{"compound": "CdSnO3 (cadmium metastannate)", "space_group": "R3c, no. 161", "method": "an optimally tuned hybrid with spin-orbit coupling", "theoretical band gap [eV]": 2.93, "lab value": "CdSnO3 (perovskite): band gap 3.0 eV"}
{"compound": "ScRu2Ga(101) surface", "space_group": "P4/mmm, no. 123", "method": "r2SCAN", "work function [eV]": 4.03}
{"compound": "Lu7GeNb7WO32", "space_group": "P2", "method": "r2SCAN", "magnetization M [Bohr magnetons per atom]": 0.00}
{"compound": "GeWO4", "space_group": "P21/c", "method": "PBEsol", "density ρ [g/cm³]": 6.63, "formation energy ΔEcp relative to the most competing phases [meV per atom]": 83}
{"compound": "Li2LaGeN3", "space_group": "C2/m, no. 12", "method": "HSE06", "theoretical smallest direct band-gap energy Eg,dir [eV]": 2.79, "theoretical band gap with SOC [eV]": 2.78, "density ρ [g/cm³]": 4.29, "formation energy ΔEcp relative to the most competing phases [meV per atom]": 109}
{"compound": "Sr2MgCrO6", "space_group": "Fm-3m, no. 225", "method": "r²SCAN+U", "V/N [Å^3/atom]": 11.5}
{"compound": "Sc15Ru8IrPt7Si", "space_group": "Cm, no. 8", "method": "PBEsol", "V/N [Å^3/atom]": 16.1}
{"compound": "KTi3Mo10S26", "space_group": "P-6, no. 174", "method": "r2SCAN", "remark": "the magnetic order is undecided", "magnetization M [Bohr magnetons per atom]": 0.03}
{"compound": "LiBa8Mg2MnMo4O24", "space_group": "I4/mmm", "method": "r²SCAN+U", "density ρ [g/cm³]": 6.17, "formation energy ΔEcp relative to the most competing phases [meV per atom]": 1}
{"compound": "NbIrPt6B", "space_group": "P4/mcc", "method": "r²SCAN+rVV10", "density ρ [g/cm³]": 18.36, "formation energy ΔEcp relative to the most competing phases [meV per atom]": 280, "cohesive energy per atom [eV per atom]": 6.55, "total density of states (TDOS) at EF [per eV per atom]": 0.77}
{"compound": "hexagonal iron monostannide", "method": "r2SCAN", "V/N [Å^3/atom]": 18.4, "lab value": "volume 18.15 Å³/atom (diffraction)"}
{"compound": "zinc-blende germanium carbide", "method": "r2SCAN", "shear modulus G [GPa]": 161, "Young's modulus of elasticity [GPa]": 375}
{"compound": "Mg12Ni23VO36", "space_group": "Cm", "method": "r²SCAN+U", "energy of the lowest non-ferromagnetic order relative to the ferromagnetic state [meV per magnetic atom]": -72}
{"compound": "MgHg4SeS4", "space_group": "I-4, no. 82", "method": "r2SCAN", "bulk modulus B0 [GPa]": 57}
{"compound": "Ti2Nb4N3Cl6", "space_group": "C2/m", "method": "r²SCAN+D4", "bulk modulus B0 [GPa]": 51}
{"compound": "Gd2GeO5", "space_group": "P21/c, no. 14", "method": "r²SCAN+rVV10", "remark": "the magnetic order is undecided", "maximum local magnetic moment [μB]": 6.86, "Js [T]": 0.38, "energy of the lowest non-ferromagnetic order relative to the ferromagnetic state [meV per magnetic atom]": -2}
{"compound": "CdSnS2", "space_group": "R-3m, no. 166", "method": "r²SCAN+rVV10", "shear modulus G [GPa]": 29, "Young's modulus of elasticity [GPa]": 77}
{"compound": "BiOSe", "space_group": "I4/mmm, no. 139", "method": "r2SCAN", "V/N [Å^3/atom]": 20.7}
{"compound": "Mg2GaPN4", "space_group": "Pmn21, no. 31", "method": "HSE06", "theoretical band gap [eV]": 4.09}
{"compound": "ZnAlCrS4", "space_group": "Imma", "method": "r2SCAN", "magnetization M [Bohr magnetons per atom]": 0.00}
{"compound": "La6AsS5", "space_group": "C2/m, no. 12", "method": "r2SCAN", "density ρ [g/cm³]": 5.64, "formation energy ΔEcp relative to the most competing phases [meV per atom]": 1, "cohesive energy per atom [eV per atom]": 5.78, "total density of states (TDOS) at EF [per eV per atom]": 0.49}
{"compound": "TiB3O6", "space_group": "C2/c", "method": "HSE06", "theoretical band gap [eV]": 3.43}
{"compound": "MgCd4Se5(121) surface", "space_group": "I-4, no. 82", "method": "r²SCAN+rVV10", "surface energy γ [J m⁻²]": 0.66}
{"compound": "B6O3N4", "space_group": "P63/m", "method": "r²SCAN+rVV10", "remark": "no self-trapped carrier was found", "self-trapping energy EST of a hole [eV]": 0.00}